Relaxed structures from a DFT study of interstitial Fe in BeO (P63mc)

They can include metastable forms and reference structures, such as a clean host or a free molecule. Learned potentials proposed many of the starting structures, and made any amorphous part.

A periodic cell (Be52FeO52, charge +1, net moment 3 μB), relaxed in r2SCAN:
105
Lattice="6.7271 6.991 0 -2.6908 9.3213 0 4.0363 2.3303 8.741" pbc="T T T"
Be 0.003 1.565 0.018
Be 1.352 3.889 0.008
Be 0.015 6.211 0.041
Be 2.688 6.221 0.005
Be -1.343 8.572 0.042
Be 1.379 8.558 0.032
Be -0.005 10.901 0.002
Be 2.699 10.886 0.026
Be 5.402 10.867 0.015
Be 1.338 13.223 0.003
Be 4.036 13.211 0.039
Be 5.352 6.232 0.051
O 1.359 3.897 1.65
O 4.031 3.907 1.635
O 2.686 6.219 1.647
O 1.349 8.531 1.642
O 4.044 8.521 1.624
O -0.023 10.903 1.624
O 5.42 10.888 1.625
O 0.003 6.208 1.663
O 5.378 6.213 1.672
O -1.34 8.56 1.669
O 6.722 8.555 1.658
O 2.698 10.883 1.703
O 4.061 13.219 1.653
Be 1.267 10.081 2.134
Be 4.125 10.068 2.127
Be 2.7 3.121 2.182
Be 1.351 5.439 2.194
Be 4.026 5.451 2.2
Be -0.013 7.754 2.178
Be 2.695 7.765 2.153
Be 5.399 7.757 2.18
Be -1.355 10.116 2.197
Be 6.756 10.107 2.194
Be 5.388 12.423 2.195
Be 2.695 12.512 2.178
Be 4.045 14.771 2.207
O 4.346 9.948 3.715
O 1.046 9.955 3.721
O 2.719 3.112 3.84
O 1.351 5.443 3.848
O 4.007 5.486 3.85
O -0.043 7.704 3.834
O 5.415 7.712 3.834
O 2.684 7.779 3.822
O 8.02 7.782 3.847
O 6.806 10.108 3.848
O 5.378 12.408 3.848
O 2.696 12.701 3.788
O 4.066 14.79 3.852
Fe 2.7 10.812 4.099
Be 1.248 8.494 4.24
Be 4.124 8.492 4.242
Be 1.385 3.891 4.374
Be 4.033 3.94 4.378
Be 2.681 6.223 4.371
Be 5.394 6.194 4.369
Be 6.723 8.553 4.366
Be -0.068 10.878 4.364
Be 5.464 10.862 4.367
Be 6.717 13.177 4.374
Be 4.056 13.253 4.381
Be 5.375 15.556 4.37
Be 2.689 9.429 5.578
O 4.047 3.885 6.036
O 2.692 6.208 6.039
O 5.378 6.23 6.028
O 1.407 8.603 6.025
O 3.973 8.6 6.022
O 6.705 8.558 6.027
O 9.395 8.568 6.04
O 5.41 10.897 6.044
O 8.085 10.889 6.034
O 4.045 13.211 6.041
O 6.742 13.228 6.035
O 5.399 15.553 6.032
O 2.693 10.834 6.259
Be 2.691 3.137 6.57
Be 4.054 5.428 6.569
Be 5.409 7.76 6.571
Be 8.048 7.782 6.569
Be 6.756 10.107 6.568
Be 8.067 12.423 6.576
Be 2.698 12.463 6.594
Be 5.399 12.46 6.576
Be 4.041 14.772 6.563
Be 6.701 14.758 6.578
Be 2.693 7.645 6.662
Be 1.211 10.211 6.727
Be 4.173 10.207 6.723
O 4.045 5.443 8.207
O 6.732 5.456 8.198
O 2.697 7.772 8.227
O 5.373 7.778 8.2
O 8.066 7.782 8.21
O 6.736 10.103 8.207
O 9.427 10.103 8.214
O 2.693 12.447 8.231
O 5.392 12.443 8.227
O 8.078 12.437 8.224
O 6.739 14.772 8.213
O 4.067 10.105 8.279
O 8.043 17.1 8.282
Be 8.082 10.871 8.735

A periodic cell (Be52FeO52, charge -2), relaxed in r2SCAN with forces of up to 0.36 eV/Å left:
105
Lattice="6.7271 6.991 0 -2.6908 9.3213 0 4.0363 2.3303 8.741" pbc="T T T"
Be 3.488 9.051 0.142
Be 1.512 12.475 0.16
Fe 1.823 10.383 0.753
O 5.375 6.225 1.64
O 5.372 10.874 1.64
O 4.027 13.202 1.64
O 1.362 3.892 1.651
O 4.035 3.86 1.685
O -0.009 6.199 1.657
O 2.684 6.232 1.65
O -1.361 8.548 1.656
O 3.998 8.569 1.683
O 6.702 8.56 1.653
O 1.287 8.522 1.76
O -0.055 10.86 1.762
Be 4.038 5.426 2.119
Be 5.343 7.783 2.13
Be 2.695 3.101 2.218
Be 1.356 5.444 2.171
Be -0.037 7.745 2.196
Be 2.674 7.779 2.198
Be -1.398 10.104 2.195
Be 6.731 10.1 2.168
Be 5.363 12.419 2.173
Be 4.011 14.771 2.159
Be 4.014 10.095 2.253
Be 2.673 12.426 2.258
O 2.654 10.863 2.357
Be 1.176 10.023 2.519
O 1.35 5.447 3.827
O 4.037 5.459 3.807
O 2.693 7.785 3.842
O 5.381 7.767 3.82
O 8.042 7.778 3.85
O 6.752 10.103 3.808
O 5.375 12.427 3.823
O 4.039 14.788 3.806
O 2.697 3.115 3.864
O -0.023 7.752 3.856
O 4.118 10.054 3.925
O 2.688 12.538 3.929
O 1.233 10.053 4.045
Be 2.719 6.234 4.331
Be 5.382 6.229 4.346
Be 2.702 10.897 4.261
Be 1.355 3.882 4.36
Be 4.032 3.925 4.4
Be 1.346 8.51 4.419
Be 4.06 8.537 4.392
Be 6.71 8.55 4.368
Be 5.407 10.855 4.362
Be 6.718 13.198 4.356
Be 4.027 13.252 4.363
Be 5.364 15.558 4.368
Be -0.058 10.898 4.464
O 2.746 6.247 5.947
O 4.029 3.927 6.029
O 5.401 6.24 5.999
O 1.405 8.546 6.005
O 4.059 8.539 6.032
O 6.726 8.56 6.001
O 2.712 10.905 6.021
O 5.409 10.851 5.954
O 8.078 10.881 5.981
O 6.733 13.211 6.005
O 4.026 13.267 5.957
O 5.389 15.568 5.989
O 9.41 8.572 6.058
Be 5.335 12.409 6.448
Be 8.152 12.426 6.443
Be 1.366 10.133 6.549
Be 4.04 10.11 6.535
Be 6.742 10.111 6.546
Be 2.687 12.453 6.541
Be 4.061 14.79 6.539
Be 6.752 14.833 6.464
Be 2.688 3.133 6.63
Be 4.068 5.461 6.554
Be 2.726 7.775 6.553
Be 5.408 7.785 6.563
Be 8.077 7.796 6.624
O 4.972 12.198 7.906
O 8.331 12.5 7.993
O 6.9 14.95 8.01
O 6.734 5.434 8.161
O 4.12 5.472 8.202
O 2.739 7.779 8.206
O 5.411 7.78 8.208
O 8.075 7.899 8.177
O 3.989 10.034 8.208
O 6.682 10.12 8.163
O 9.49 10.102 8.186
O 2.625 12.451 8.207
O 8.11 17.137 8.197
Be 7.136 13.442 8.41
Be 5.333 10.848 8.619
Be 3.99 13.202 8.615
Be 3.991 3.889 8.721
Be 5.459 6.233 8.73
Be 4.062 8.535 8.737
Be 6.789 8.578 8.716
Be 9.384 8.607 8.694
Be 2.684 10.907 8.724
Be 9.529 13.216 8.718
Be 8.13 15.632 8.714

A periodic cell (Be112FeO112, charge -2), relaxed in r2SCAN with forces of up to 0.24 eV/Å left:
225
Lattice="-1.3454 11.6517 -4.3705 -9.4179 6.991 4.3705 9.4179 -2.3303 8.741" pbc="T T T"
O -0.043 10.914 -2.812
O -1.341 8.553 -2.716
O -2.703 10.884 -2.721
O -4.016 13.216 -2.684
Be -1.356 10.111 -2.189
Be -2.678 12.436 -2.168
O 0.901 9.844 -0.86
O -6.709 14.757 -0.551
O 0.004 3.113 -0.535
O -1.357 5.411 -0.527
O -0.069 7.672 -0.527
O -2.707 7.76 -0.528
O -4.061 10.1 -0.52
O -1.463 10.092 -0.527
O -5.374 12.431 -0.525
O -2.687 12.436 -0.524
Be 1.294 8.502 -0.139
Be -0.063 10.855 -0.139
Be 0.009 1.563 -0.004
Be -1.347 3.872 0.005
Be -2.689 6.212 0.001
Be -0.011 6.178 0.013
Be -4.04 8.547 0.003
Be -1.362 8.538 0.002
Be -5.385 10.884 0.01
Be -2.726 10.886 0.018
Be -6.715 13.209 0
Be -4.024 13.21 0.01
Be -8.06 15.524 -0.037
Fe 1.783 10.353 0.741
O -0.001 1.57 1.639
O 1.345 3.897 1.64
O -6.716 13.197 1.643
O -4.027 13.198 1.645
O -8.061 15.486 1.562
O -5.362 15.528 1.614
O -4.012 3.897 1.683
O -1.339 3.881 1.653
O -5.376 6.219 1.651
O -2.687 6.214 1.652
O -0.008 6.199 1.663
O 2.692 6.231 1.66
O -4.039 8.549 1.652
O -1.36 8.538 1.661
O -6.72 8.55 1.652
O 4.002 8.575 1.701
O -8.069 10.879 1.659
O -5.384 10.88 1.656
O -2.71 10.877 1.666
O -9.416 13.197 1.654
O -1.33 13.202 1.661
O 1.298 8.518 1.797
O -0.048 10.849 1.8
Be -8.13 17.06 2.056
Be 1.356 0.798 2.159
Be -2.674 3.11 2.206
Be 0.018 3.114 2.189
Be 2.702 3.129 2.231
Be -4.03 5.443 2.192
Be -1.339 5.427 2.187
Be 1.354 5.442 2.196
Be 4.043 5.456 2.187
Be -0.026 7.743 2.218
Be -5.378 7.772 2.182
Be -2.691 7.769 2.178
Be 2.676 7.78 2.236
Be -6.723 10.109 2.188
Be -4.044 10.11 2.188
Be -1.382 10.09 2.219
Be -8.062 12.436 2.194
Be -5.369 12.441 2.19
Be -2.684 12.436 2.197
Be 0.002 12.412 2.236
Be -9.415 14.753 2.183
Be -6.706 14.761 2.162
Be -4.014 14.76 2.231
Be 4.02 10.094 2.288
O 2.643 10.848 2.332
Be 1.199 10.015 2.56
O 4.213 0.97 3.643
O 1.313 0.757 3.783
O -2.673 3.109 3.841
O 0.013 3.111 3.833
O 2.707 3.246 3.793
O 5.429 3.174 3.835
O -4.028 5.447 3.834
O -1.337 5.429 3.826
O -6.721 5.451 3.827
O 1.34 5.466 3.844
O 4.058 5.477 3.841
O -8.066 7.791 3.809
O -5.375 7.778 3.826
O -2.685 7.774 3.815
O 5.392 7.772 3.84
O -6.721 10.112 3.827
O -4.041 10.112 3.826
O -8.068 12.424 3.84
O -5.374 12.439 3.834
O -2.67 12.411 3.843
O -6.764 14.742 3.785
O -3.912 14.707 3.793
O -0.028 7.746 3.883
O 2.69 7.774 3.898
O -1.379 10.088 3.883
O 0.005 12.427 3.896
Be 4.415 -0.555 4.018
O 4.12 10.063 3.966
O 1.242 10.039 4.095
Be 4.017 3.888 4.349
Be -8.086 6.239 4.329
Be -2.665 6.226 4.341
Be -4.016 8.564 4.34
Be 2.704 10.881 4.303
Be -2.702 15.521 4.348
Be 0.04 1.56 4.372
Be 5.441 1.643 4.358
Be -4.02 3.877 4.359
Be -1.324 3.88 4.378
Be 1.395 3.871 4.355
Be -5.375 6.223 4.361
Be 0.002 6.202 4.385
Be 2.7 6.212 4.381
Be 5.391 6.232 4.368
Be -1.351 8.544 4.397
Be 4.058 8.532 4.418
Be -6.727 8.566 4.355
Be 6.725 8.552 4.365
Be -8.063 10.884 4.376
Be -5.377 10.896 4.372
Be -2.703 10.886 4.385
Be 5.41 10.871 4.416
Be -6.704 13.237 4.369
Be -1.346 13.218 4.377
Be -4.024 13.257 4.355
Be 2.841 0.793 4.532
Be 1.325 8.487 4.477
Be -0.061 10.888 4.475
Be -5.966 16.048 4.532
O 6.717 -0.774 6.025
O 5.379 1.546 6.027
O -1.319 3.896 6.012
O 1.361 3.88 6.022
O 4.05 3.88 6.023
O 6.736 3.889 6.033
O -5.376 6.222 6.009
O -2.632 6.248 5.956
O 0.024 6.214 6.035
O 2.706 6.204 6.038
O 5.392 6.216 6.031
O -6.726 8.57 5.98
O -3.98 8.582 5.956
O -1.321 8.56 6.043
O -5.362 10.894 6.008
O -2.682 10.899 6.036
O 2.7 10.877 6.047
O -4.034 13.222 6.022
O -1.351 13.226 6.029
O -2.694 15.553 6.018
O 2.699 1.513 6.072
O 1.355 8.515 6.098
O 4.04 8.53 6.064
O -0.022 10.898 6.095
O 1.337 13.223 6.059
Be 2.7 3.077 6.515
Be -3.955 5.427 6.453
Be -5.352 7.849 6.453
Be -2.664 7.785 6.543
Be 2.701 12.423 6.547
Be -4.062 14.784 6.516
Be -1.359 14.777 6.544
Be 6.715 0.769 6.564
Be 0.018 3.107 6.558
Be 5.381 3.103 6.558
Be 8.075 3.104 6.566
Be -1.317 5.438 6.552
Be 1.364 5.423 6.558
Be 4.047 5.425 6.555
Be 6.731 5.442 6.564
Be 0.008 7.76 6.591
Be 2.705 7.751 6.59
Be 5.384 7.768 6.573
Be -4.024 10.126 6.552
Be -1.351 10.112 6.591
Be 1.357 10.106 6.567
Be 4.039 10.104 6.561
Be -2.696 12.455 6.558
Be -0.013 12.451 6.579
Be 4.024 0.766 6.659
O -3.784 5.498 8.014
O 8.092 -1.545 8.21
O 6.727 0.77 8.222
O 0.043 3.11 8.21
O 2.7 3.118 8.21
O 5.393 3.116 8.214
O -1.266 5.449 8.203
O 1.374 5.444 8.213
O 4.042 5.438 8.211
O -2.632 7.805 8.204
O 0.018 7.776 8.232
O 2.697 7.768 8.232
O -1.333 10.115 8.232
O 1.353 10.106 8.223
O -0.005 12.44 8.21
O -2.673 12.454 8.215
O -1.349 14.77 8.189
O 4.049 0.866 8.337
Be 1.362 3.887 8.734
Be 4.04 3.882 8.735
Be -2.586 6.224 8.727
Be 0.036 6.216 8.748
Be 2.705 6.216 8.747
Be -1.338 13.226 8.744
Be 2.691 1.581 8.785
Be 5.398 1.575 8.784
Be -1.32 8.562 8.757
Be 1.355 8.554 8.753
Be -2.674 10.912 8.752
Be 0.01 10.886 8.75
O 1.349 3.897 10.392
O 0.005 6.224 10.395
O -1.345 8.545 10.405
Be 2.692 3.12 10.93
Be -1.351 5.441 10.926
Be 1.348 5.449 10.917
Be 0.003 7.773 10.932

A periodic cell (Be52FeO52, charge -1, net moment 1 μB), relaxed in r2SCAN with forces of up to 0.15 eV/Å left:
105
Lattice="6.7271 6.991 0 -2.6908 9.3213 0 4.0363 2.3303 8.741" pbc="T T T"
Be 0.003 1.571 0.037
Be 1.352 3.887 0.009
Be 2.687 6.213 0.002
Be -1.339 8.576 0.044
Be 1.384 8.57 0.044
Be 0 10.906 0.009
Be 5.396 10.875 0.018
Be 4.029 13.213 0.047
Be 0.02 6.213 0.058
Be 5.347 6.238 0.071
O 2.705 10.963 1.529
O 1.351 3.891 1.647
O 4.031 3.907 1.626
O 2.69 6.19 1.619
O 1.364 8.541 1.636
O 4.039 8.528 1.607
O -0.02 10.92 1.608
O 5.421 10.909 1.606
O 0.017 6.22 1.679
O 5.371 6.225 1.689
O -1.334 8.571 1.685
O 6.711 8.562 1.671
O 4.067 13.233 1.659
Be 2.703 3.112 2.18
Be 1.356 5.433 2.196
Be 4.03 5.434 2.204
Be 2.696 7.75 2.155
Be 0.015 7.784 2.213
Be 5.368 7.782 2.218
Be -1.342 10.13 2.211
Be 1.369 10.108 2.17
Be 4.027 10.1 2.153
Be 6.727 10.115 2.204
Be 5.394 12.429 2.198
Be 2.702 12.469 2.171
Be 4.047 14.776 2.217
O 2.685 7.566 3.74
O 0.92 10.03 3.691
O 4.461 10.038 3.674
O 2.706 3.119 3.84
O 1.347 5.407 3.847
O 4.038 5.409 3.849
O 0.007 7.742 3.85
O 5.412 12.445 3.85
O 2.712 12.569 3.758
O 5.34 7.739 3.853
O 7.959 7.789 3.86
O 6.827 10.113 3.857
O 4.054 14.777 3.857
Fe 2.693 10.49 3.987
Be 1.469 8.634 4.203
Be 3.893 8.639 4.189
Be 1.389 3.883 4.373
Be 4.081 3.853 4.356
Be 2.7 6.15 4.36
Be 5.372 6.215 4.362
Be 6.654 8.555 4.365
Be -0.112 10.896 4.372
Be 5.49 10.902 4.371
Be 4.03 13.201 4.353
Be 6.747 13.224 4.364
Be 5.396 15.553 4.357
Be 2.695 9.488 5.581
O 4.056 3.864 6.037
O 2.703 6.202 6.042
O 5.376 6.226 6.03
O 6.693 8.56 6.038
O 8.089 10.883 6.038
O 4.036 13.203 6.03
O 6.749 13.232 6.032
O 5.393 15.555 6.023
O 1.407 8.597 6.117
O 3.98 8.593 6.13
O 9.388 8.566 6.061
O 5.412 10.9 6.056
O 2.694 10.83 6.424
Be 4.04 14.767 6.544
Be 6.732 14.787 6.548
Be 2.698 3.127 6.574
Be 4.056 5.418 6.561
Be 5.37 7.773 6.564
Be 8.042 7.782 6.564
Be 6.749 10.109 6.569
Be 2.701 12.427 6.603
Be 8.079 12.427 6.56
Be 5.394 12.459 6.558
Be 2.697 7.673 6.668
Be 1.225 10.192 6.756
Be 4.161 10.187 6.753
O 4.046 5.441 8.205
O 6.733 5.46 8.187
O 5.377 7.769 8.211
O 8.065 7.785 8.207
O 6.741 10.104 8.206
O 9.43 10.106 8.219
O 5.384 12.444 8.194
O 8.085 12.437 8.19
O 6.731 14.796 8.179
O 2.695 7.774 8.253
O 4.089 10.103 8.324
O 2.69 12.47 8.261
O 8.022 17.106 8.33
Be 8.083 10.883 8.737
Be 6.733 13.24 8.7
Be 5.378 15.553 8.737

A periodic cell (Be112FeO112, charge +2, net moment 4 μB), relaxed in r2SCAN with forces of up to 0.14 eV/Å left:
225
Lattice="-1.3454 11.6517 -4.3705 -9.4179 6.991 4.3705 9.4179 -2.3303 8.741" pbc="T T T"
O -1.343 8.55 -2.721
O -2.697 10.879 -2.723
O 0.007 10.876 -2.716
O -4.002 13.216 -2.712
Be -1.33 10.097 -2.188
Be -2.642 12.431 -2.172
O 0.006 3.11 -0.53
O -1.343 5.438 -0.532
O -2.685 7.784 -0.535
O -0.002 7.769 -0.535
O -4.043 10.105 -0.545
O -1.35 10.103 -0.543
O 1.351 10.101 -0.517
O -5.355 12.431 -0.476
O -2.683 12.432 -0.529
O -6.724 14.757 -0.52
Be 0.045 1.559 0.004
Be -1.333 3.891 0.001
Be -2.673 6.237 0.006
Be 0.002 6.209 -0.007
Be -4.032 8.54 0.008
Be 1.344 8.531 -0.025
Be -1.345 8.552 -0.006
Be -5.366 10.866 0.044
Be -2.686 10.88 0.003
Be -0.013 10.887 -0.023
Be -6.724 13.221 0.045
Be -3.999 13.221 0.05
Be -8.075 15.543 0.015
O -0.003 6.198 1.642
O -1.354 8.545 1.647
O 1.335 8.514 1.629
O 4.053 8.514 1.629
O -2.707 10.876 1.645
O -0.034 10.884 1.621
O 0.017 1.555 1.654
O -4.034 3.875 1.657
O -1.341 3.883 1.651
O 1.348 3.884 1.654
O -5.378 6.212 1.654
O -2.688 6.214 1.657
O 2.694 6.209 1.653
O -6.721 8.541 1.662
O -4.038 8.546 1.65
O -8.07 10.872 1.664
O -5.383 10.872 1.663
O 2.694 10.869 1.744
O -9.421 13.21 1.669
O -6.726 13.206 1.665
O -4.029 13.208 1.671
O -1.348 13.206 1.653
O -8.071 15.538 1.66
O -5.378 15.537 1.659
Be -0.036 7.733 2.145
Be 2.694 7.752 2.128
Be 1.249 10.056 2.083
Be 4.137 10.055 2.082
Be 1.362 0.78 2.184
Be -2.668 3.135 2.198
Be 0.011 3.109 2.188
Be 2.693 3.107 2.185
Be -4.033 5.448 2.195
Be -1.347 5.432 2.184
Be 1.345 5.429 2.179
Be 4.041 5.427 2.181
Be -5.376 7.765 2.197
Be -2.701 7.764 2.187
Be -6.725 10.093 2.205
Be -4.042 10.094 2.197
Be -1.379 10.097 2.175
Be -8.073 12.429 2.2
Be -5.378 12.428 2.2
Be -2.688 12.426 2.194
Be -0.007 12.436 2.174
Be -9.418 14.764 2.193
Be -6.725 14.762 2.19
Be -4.031 14.762 2.193
Be -8.065 17.093 2.189
O 1.084 9.962 3.745
O 4.303 9.962 3.745
O 1.348 0.781 3.83
O -2.686 3.102 3.845
O 0.004 3.107 3.836
O 2.693 3.11 3.834
O 5.381 3.108 3.836
O -6.718 5.434 3.844
O -4.034 5.432 3.843
O -1.353 5.419 3.838
O 1.35 5.439 3.837
O 4.039 5.438 3.84
O -0.06 7.702 3.814
O 5.448 7.701 3.817
O -8.05 7.767 3.841
O -5.378 7.764 3.842
O -2.707 7.76 3.838
O 2.694 7.795 3.83
O -6.729 10.098 3.843
O -4.056 10.096 3.841
O -1.413 10.091 3.833
O -8.07 12.428 3.839
O -5.382 12.427 3.839
O -2.692 12.426 3.838
O 0.004 12.422 3.836
O -6.725 14.754 3.833
O -4.03 14.759 3.837
O 4.041 0.77 3.853
Fe 2.694 10.824 4.046
Be 1.228 8.446 4.229
Be 4.16 8.447 4.231
Be -5.376 15.523 4.345
Be 4.039 -0.774 4.369
Be 0.012 1.559 4.374
Be 2.687 1.561 4.358
Be 5.393 1.559 4.358
Be -4.027 3.889 4.385
Be -1.339 3.878 4.375
Be 1.347 3.877 4.367
Be 4.036 3.874 4.37
Be -8.055 6.216 4.374
Be -5.376 6.215 4.377
Be -2.695 6.207 4.372
Be -0.02 6.17 4.365
Be 2.694 6.184 4.362
Be 5.408 6.169 4.368
Be -6.714 8.544 4.376
Be -4.046 8.542 4.375
Be -1.388 8.536 4.361
Be 6.776 8.539 4.362
Be -8.068 10.876 4.376
Be -5.39 10.873 4.376
Be -2.73 10.875 4.374
Be -0.114 10.88 4.365
Be -6.725 13.198 4.366
Be -4.036 13.2 4.365
Be -1.355 13.212 4.37
Be 2.693 9.352 5.611
O 2.675 1.571 6.003
O 5.405 1.57 6.002
O -1.344 3.884 6.023
O 1.338 3.886 6.019
O 4.041 3.881 6.025
O 6.734 3.892 6.021
O -5.376 6.214 6.03
O -2.688 6.215 6.025
O 0.007 6.224 6.021
O 2.692 6.189 6.024
O 5.379 6.22 6.024
O -6.717 8.545 6.026
O -4.036 8.543 6.026
O -1.332 8.546 6.017
O 1.409 8.585 6.007
O 3.978 8.585 6.006
O -5.384 10.874 6.024
O -2.702 10.869 6.025
O -0.029 10.886 6.029
O -4.029 13.188 6.014
O -1.345 13.209 6.023
O 1.348 13.198 6.028
O -2.679 15.536 6.018
O 2.694 10.808 6.152
Be 6.741 0.785 6.544
Be 4.039 0.889 6.516
Be -3.996 14.723 6.518
Be -0.004 3.104 6.556
Be 2.681 3.123 6.557
Be 5.399 3.124 6.558
Be 8.073 3.11 6.566
Be -4.035 5.439 6.559
Be -1.35 5.43 6.554
Be 1.328 5.41 6.565
Be 4.055 5.409 6.568
Be 6.743 5.436 6.56
Be -0.054 7.738 6.573
Be 5.443 7.736 6.575
Be -5.38 7.767 6.56
Be -2.7 7.766 6.552
Be -4.048 10.096 6.559
Be -1.387 10.097 6.568
Be -2.688 12.418 6.555
Be -0.017 12.458 6.568
Be 2.694 12.487 6.592
Be -1.333 14.761 6.557
Be 2.695 7.595 6.683
Be 1.187 10.191 6.716
Be 4.201 10.19 6.716
O 8.145 -1.558 8.204
O 6.727 0.769 8.205
O 4.04 1.042 8.152
O -0.001 3.107 8.207
O 2.666 3.157 8.209
O 5.413 3.158 8.209
O -4.036 5.441 8.224
O -1.335 5.44 8.199
O 1.344 5.447 8.209
O 4.037 5.447 8.211
O -2.68 7.773 8.196
O 0.009 7.775 8.196
O 2.693 7.76 8.238
O -1.346 10.097 8.212
O -2.676 12.411 8.206
O 0.003 12.425 8.215
O -1.323 14.752 8.208
O 1.325 10.1 8.265
Be 6.846 -0.771 8.737
Be 2.667 1.627 8.745
Be 5.411 1.629 8.745
Be -1.34 3.885 8.735
Be 1.332 3.898 8.748
Be 4.041 3.894 8.744
Be -2.671 6.223 8.719
Be 0.005 6.213 8.745
Be -1.347 8.55 8.747
Be -2.693 10.869 8.744
Be -1.341 13.205 8.744
Be 2.692 6.186 8.779
Be 1.333 8.536 8.786
Be -0.031 10.891 8.789
O 1.351 3.886 10.398
O -2.652 6.224 10.361
O 0.018 6.221 10.387
O -1.336 8.548 10.392
Be 2.696 3.12 10.938
Be -1.307 5.438 10.916
Be 1.356 5.437 10.938
Be 0.004 7.769 10.938
